Calculated properties

| crystal | space group | system | method | remark | result | measured |
|---|---|---|---|---|---|---|
| cubic LiBaPrTeO6 | F-43m, cubic | - | SevenNet-l3i5 (machine-learned potential) | - | formation enthalpy -2.20 eV per atom | - |
| orthorhombic ordered Sn0.75Ge0.25O2 | Immm, orthorhombic | under +1.5% shear between [010] and [100] | PBE | - | strain energy per atom 0.864 meV/atom; σ_shear 1.558 GPa | - |
| rock-salt ScAs | Fm-3m | - | PBE | without LO-TO splitting | top zone-centre optical mode 233 cm^-1 | - |
| Hf5NbN6 | C2/m | +1% uniaxial strain along [100] | MACE-MPA-0 (machine-learned potential) | - | strain energy per atom 1.099 meV/atom; uniaxial stress (tension positive) 2.980 GPa | - |
| LiMnS2 | R-3m | -2.25% biaxial strain in the (10-10) plane | PET-OMat-S (machine-learned potential) | not the ground state | strain energy per atom 0.143 meV/atom; mean in-plane stress σ_∥ (positive = tensile) -0.530 GPa | - |
| monoclinic Pt3PdGeSi3 | Pm, monoclinic | (100) in-plane biaxial strain of +3%, no out-of-plane cell relaxation | vdW-DF2 | - | average DOS within approximately ±0.2 eV of the Fermi level 0.359 states/eV per atom; strain energy per atom 20.60 meV/atom; mean in-plane stress σ_∥ (positive = tensile) 5.436 GPa | - |
| hexagonal Cr3C2N | P-62m, hexagonal | -1.6% isotropic strain within the (0001) plane | AM05 | doubtful | mean atomic volume 7.7 A^3/atom | - |
| AlTaO4 | P-4m2 | - | rev-vdW-DF2 | - | mean atomic volume 9.9 A^3/atom | AlTaO4 (C2/m): volume = 11.73 Å³/atom (diffraction) |
| Ga2NI | P-6m2 | - | rVV10 | - | average DOS within approximately ±0.2 eV of the Fermi level 0.186 states/eV per atom | - |
| tungsten disulfide | - | 2D slab, +1.5% in-plane biaxial strain | MACE-MPA-0 (machine-learned potential) | - | strain energy per atom 6.592 meV/atom; average in-plane stress σ_2D (+ tensile, − compressive) 2.309 N/m | - |
| Na5LiS6 | Amm2 | - | WC | - | hole effective mass (harmonic mean over directions) 0.938 mₑ | - |
| trigonal PbGeMoO6 | P312, trigonal | - | GW (G0W0 from PBE) | - | calculated smallest direct gap 2.102 eV | - |